| Compound | Space group | Method | K_0 [GPa] | expt. |
|---|---|---|---|---|
| FePdP | Pnma | DFT-r2SCAN | 156 | - |
| RuReO4 | Pnc2 | DFT-r2SCAN | 249 | - |
| PdTe2 | Pa-3 | DFT-r2SCAN | 76 | PdTe2 (trigonal layered CdI2-type, P-3m1): bulk modulus = 62.9 GPa (powder, 300 K, high-pressure XRD) |
| VMoAlGe3 | C2 | DFT-r2SCAN | 147 | - |
| MnAl3C3 | R3m | DFT-r2SCAN | 155 | - |
| ordered W0.5Mo0.5O3 | Fm-3m | DFT-PBEsol | 222 | - |
| BeSi2O5 | Aem2 | r2SCAN+rVV10 | 72 | - |
| BiMoO3 | R3c | r2SCAN+U | 119 | - |